{"compound": "Co3B", "space_group": "I-4, #82", "method": "r2SCAN meta-GGA", "largest atomic moment [μB]": 1.77, "magnetisation [T]": 1.43, "size of the spin polarisation at Fermi level [%]": 61, "lead of parallel spins over the best other order [meV per magnetic atom]": 80, "experimental value": "Co3B (Fe3C type, Pnma): saturation moment per atom 0.833 μB; Co3B (Pnma): ordered moment 1.116 μB (for Co, saturation magnetization)"}
{"compound": "GdBiThO2", "space_group": "Cmcm, #63", "method": "r2SCAN meta-GGA", "largest atomic moment [μB]": 6.87, "magnetisation [T]": 0.00, "lead of parallel spins over the best other order [meV per magnetic atom]": -2}
{"compound": "U3Rh3Ga8", "space_group": "Imm2, #44", "method": "r2SCAN meta-GGA", "largest atomic moment [μB]": 2.26, "magnetisation [T]": 0.00, "size of the spin polarisation at Fermi level [%]": 0.0, "lead of parallel spins over the best other order [meV per magnetic atom]": -17}
{"compound": "AgCrF5", "space_group": "C2/c, #15", "method": "r2SCAN meta-GGA", "largest atomic moment [μB]": 2.15, "magnetisation [T]": 0.25, "lead of parallel spins over the best other order [meV per magnetic atom]": 1.6}
{"compound": "güggenite (Cu2MgO3)", "method": "r2SCAN meta-GGA", "largest atomic moment [μB]": 0.56, "magnetisation [T]": 0.00, "lead of parallel spins over the best other order [meV per magnetic atom]": -115, "experimental value": "ordered moment 0.32 μB (for Cu)"}
{"compound": "V11Ir2Si3", "space_group": "Pmm2, #25", "method": "r2SCAN meta-GGA", "largest atomic moment [μB]": 0.24, "magnetisation [T]": 0.00, "size of the spin polarisation at Fermi level [%]": 0.0, "lead of parallel spins over the best other order [meV per magnetic atom]": -1}
{"compound": "Zr2CuHg", "space_group": "Fm-3m, #225", "method": "r2SCAN meta-GGA", "largest atomic moment [μB]": 0.32, "magnetisation [T]": 0.16, "size of the spin polarisation at Fermi level [%]": 66, "lead of parallel spins over the best other order [meV per magnetic atom]": 5}
{"compound": "Li2EuPb", "space_group": "Fm-3m, #225", "method": "r²SCAN+rVV10", "remark": "the magnetic order is undecided", "largest atomic moment [μB]": 6.91, "magnetisation [T]": 0.00, "size of the spin polarisation at Fermi level [%]": 0.0, "lead of parallel spins over the best other order [meV per magnetic atom]": -3}
{"compound": "KCo2O4", "space_group": "I-4, #82", "method": "r²SCAN+U", "largest atomic moment [μB]": 2.87, "magnetisation [T]": 0.10, "lead of parallel spins over the best other order [meV per magnetic atom]": -452.4}
{"compound": "MgFe2O4", "space_group": "P21/c", "method": "r²SCAN+U", "largest atomic moment [μB]": 3.92, "magnetisation [T]": 0.00, "lead of parallel spins over the best other order [meV per magnetic atom]": -108, "experimental value": "MgFe2O4 (spinel, Fd-3m): ordered moment 2.48 μB (for Fe, Fe3+ on octahedral B site, 14 mol% Mg on A sites, neutron diffraction), saturation magnetisation 0.14 T"}
{"compound": "CoMnIn2O6", "space_group": "R3, #146", "method": "r²SCAN+U", "largest atomic moment [μB]": 2.79, "magnetisation [T]": 0.63, "lead of parallel spins over the best other order [meV per magnetic atom]": 6}
{"compound": "3R-NbSe2", "method": "r²SCAN+D4", "remark": "the magnetic order is undecided", "largest atomic moment [μB]": 0.55, "magnetisation [T]": 0.15, "size of the spin polarisation at Fermi level [%]": 70, "lead of parallel spins over the best other order [meV per magnetic atom]": 3}
{"compound": "Rb2Co2O5", "space_group": "C2/m, #12", "method": "r²SCAN+U", "largest atomic moment [μB]": 2.77, "magnetisation [T]": 0.00, "lead of parallel spins over the best other order [meV per magnetic atom]": -467.3}
{"compound": "CaEu2(PO4)2", "space_group": "R-3m, #166", "method": "r2SCAN meta-GGA", "remark": "the magnetic order is undecided", "largest atomic moment [μB]": 6.71, "magnetisation [T]": 1.02, "lead of parallel spins over the best other order [meV per magnetic atom]": 0.0}
{"compound": "CoBr2", "space_group": "I-42d, #122", "method": "r²SCAN+U", "largest atomic moment [μB]": 2.59, "magnetisation [T]": 0.00, "lead of parallel spins over the best other order [meV per magnetic atom]": -24, "experimental value": "CoBr2 (P-3m1): ordered moment 2.8 μB (for Co, neutron diffraction)"}
{"compound": "CsOs(PO4)2", "space_group": "C2/m", "method": "r2SCAN meta-GGA", "largest atomic moment [μB]": 1.30, "magnetisation [T]": 0.00, "lead of parallel spins over the best other order [meV per magnetic atom]": -71}
{"compound": "Mn2OsPt", "space_group": "I4/mmm", "method": "DFT (PBE)", "largest atomic moment [μB]": 2.78, "magnetisation [T]": 0.00, "size of the spin polarisation at Fermi level [%]": 0.0}
{"compound": "Na2CrCl4", "space_group": "P21/c, #14", "method": "r²SCAN+rVV10", "largest atomic moment [μB]": 3.42, "magnetisation [T]": 0.00, "lead of parallel spins over the best other order [meV per magnetic atom]": -4}
{"compound": "Cs2NaCeI6", "space_group": "Fm-3m", "method": "r²SCAN+U", "remark": "the magnetic order is undecided", "largest atomic moment [μB]": 1.02, "magnetisation [T]": 0.02, "lead of parallel spins over the best other order [meV per magnetic atom]": 0.0}
{"compound": "Mn7Ga", "space_group": "Im-3m, #229", "method": "r2SCAN meta-GGA", "largest atomic moment [μB]": 3.81, "magnetisation [T]": 0.38, "size of the spin polarisation at Fermi level [%]": 41}
{"compound": "Co6H", "space_group": "C2/m, #12", "method": "r2SCAN meta-GGA", "largest atomic moment [μB]": 1.99, "size of the spin polarisation at Fermi level [%]": 66, "lead of parallel spins over the best other order [meV per magnetic atom]": 213}
{"compound": "BiMn5Te8", "space_group": "P3m1, #156", "method": "r²SCAN+rVV10", "largest atomic moment [μB]": 4.45, "magnetisation [T]": 0.00, "lead of parallel spins over the best other order [meV per magnetic atom]": -124}
{"compound": "MnAs8Te", "space_group": "Pc, #7", "method": "r2SCAN meta-GGA", "largest atomic moment [μB]": 4.30, "magnetisation [T]": 0.00, "lead of parallel spins over the best other order [meV per magnetic atom]": -55}
{"compound": "LiLa2RuO6", "space_group": "P42/n, #86", "method": "r2SCAN meta-GGA", "largest atomic moment [μB]": 1.53, "magnetisation [T]": 0.00, "lead of parallel spins over the best other order [meV per magnetic atom]": -26, "experimental value": "LiLa2RuO6 (P21/c): ordered moment 2.2 μB (powder, for Ru, neutron diffraction)"}
{"compound": "Mn5O5(OH)3Br2", "space_group": "Pm, #6", "method": "DFT (PBE)", "largest atomic moment [μB]": 3.06, "magnetisation [T]": 0.00, "lead of parallel spins over the best other order [meV per magnetic atom]": -94}
{"compound": "Ni3SiSe", "space_group": "P21/m, #11", "method": "r²SCAN+rVV10", "remark": "the magnetic order is undecided", "largest atomic moment [μB]": 0.21, "magnetisation [T]": 0.08, "size of the spin polarisation at Fermi level [%]": 27, "lead of parallel spins over the best other order [meV per magnetic atom]": 0.0}
{"compound": "Sm7Hg6Si2", "space_group": "I4/mmm, #139", "method": "r2SCAN meta-GGA", "remark": "4f moments left out; the magnetic order is undecided", "largest atomic moment [μB]": 0.19, "magnetisation [T]": 0.04, "size of the spin polarisation at Fermi level [%]": 14, "lead of parallel spins over the best other order [meV per magnetic atom]": -1}
{"compound": "CsCeYbF6", "space_group": "F-43m, #216", "method": "r²SCAN+U", "largest atomic moment [μB]": 1.04, "magnetisation [T]": 0.06, "lead of parallel spins over the best other order [meV per magnetic atom]": 2}
{"compound": "AgVCl4", "space_group": "Imma, #74", "method": "r²SCAN+rVV10", "largest atomic moment [μB]": 1.75, "magnetisation [T]": 0.00, "lead of parallel spins over the best other order [meV per magnetic atom]": -8}
{"compound": "MnFeAl", "space_group": "P3m1, #156", "method": "r2SCAN meta-GGA", "largest atomic moment [μB]": 3.40, "magnetisation [T]": 1.73, "size of the spin polarisation at Fermi level [%]": 9, "lead of parallel spins over the best other order [meV per magnetic atom]": 37}
{"compound": "Ag2FeSnS4", "space_group": "I-42m, #121", "method": "r2SCAN meta-GGA", "largest atomic moment [μB]": 3.27, "magnetisation [T]": 0.00, "lead of parallel spins over the best other order [meV per magnetic atom]": -11}
{"compound": "RbLuMnSe3", "space_group": "Cmcm, #63", "method": "r²SCAN+rVV10", "largest atomic moment [μB]": 4.10, "magnetisation [T]": 0.00, "lead of parallel spins over the best other order [meV per magnetic atom]": -83}